{"formula": "monoclinic AgAuF₈", "sg": "C2/m", "xc": "DFT (PBE)", "cell volume per atom [A^3/atom]": 16.1}
{"formula": "tetragonal RuVO₄", "sg": "I4₁md", "xc": "r²SCAN+U", "cell volume per atom [A^3/atom]": 10.2}
{"formula": "monoclinic CrN", "sg": "P2₁/m", "xc": "r2SCAN meta-GGA", "cell volume per atom [A^3/atom]": 10.8, "experiment": "CrN (Fm-3m): volume 8.92 Å³/atom (diffraction)"}
{"formula": "rhombohedral FeCrF₆", "sg": "R-3", "xc": "r²SCAN+U", "cell volume per atom [A^3/atom]": 12.1}